DFT results

AlLuO₃ in P-3m1 was studied in RPBE, where its theoretical energy band gap equals 3.22 eV.
Within PBE+rVV10L, YFeNi4Se8 in F-43m is found to have a magnetization M of 0.04 μB per atom.
Ti₂NbAl₅ in Pmm2 (-1% biaxial strain parallel to (100)) was studied in DFT (PBE), where its near-Fermi-level density of states (DOS, window half-width ≈ 0.2 eV) equals 0.486 states/eV per atom, its strain energy equals 2.140 meV per atom and its mean in-plane normal stress in the tension-positive convention equals -1.980 GPa.
GaAlO₃ in Cm was studied in DFT-LDA, where its average electron effective mass equals 0.33 m_0.
Within MACE-MPA-0+D3(BJ) (machine-learned potential), Sc₂SnSiO₇ in Cm is found to have an average volume per atom of 13.0 Å³/atom.
Hf₂TaTiO₈ in Pm was studied in DFT (PBEsol), where its average of the 7 shortest interatomic distances from the Ta site equals 2.070 Å.
Within DFT (PBE), HfZrSiO₆ in P3m1 is found to have a theoretical energy band gap of 2.46 eV.
Within DFT (PBE), Ti2CrSi6 in C222 is found to have a near-Fermi-level density of states (DOS, window half-width ≈ 0.2 eV) of 0.364 states/eV per atom.
Ge₄TeS₃Se₄ in P3m1 (at the lattice parameters of Pt₄TeS₃Se₄) was studied in DFT (PBEsol), where its near-Fermi-level density of states (DOS, window half-width ≈ 0.4 eV) equals 0.417 states/eV per atom.
Within PBE+U, AgCoSiO4 in C2221 is found to have an a of 7.599 Å, a unit-cell edge length b of 7.723 Å and a lattice parameter c of 7.048 Å.
vanadium(II) fluoride in P4₂/mnm (+0.5% biaxial strain parallel to (001)) was studied in mBJ, where its hole eff. mass (directional harmonic avg.) equals 4.445 m_0 and its highest spin magnetic moment among all atomic sites equals 2.760 μB.
Sr2ScTaO6 in C2/c (+1.5% biaxial strain in the (001) plane) was studied in MACE-MPA-0 (machine-learned potential), where its average volume per atom equals 13.7 Å³/atom.
Within PET-OMat-S (machine-learned potential), rutile hafnium oxide in P4₂/mnm is found to have an average volume per atom of 12.7 Å³/atom. Measurements on HfO2 (P21/c) find a volume of 11.53 Å³/atom (diffraction).
WNbO₄ in Cmmm was studied in DFT (PBE), where its near-Fermi-level density of states (DOS, window half-width ≈ 0.2 eV) equals 0.519 states/eV per atom.
rock-salt BaO in Fm-3m was studied in DFT-LDA, where its theoretical energy band gap equals 1.70 eV. In experiments on it, the band gap is 3.9 eV.
Zr₃Si₃N₈ in R3 (at the lattice parameters of Zr₃Ge₃N₈) was studied in BLYP (remark: doubtful), where its hole eff. mass (directional harmonic avg.) equals 2.394 m_0.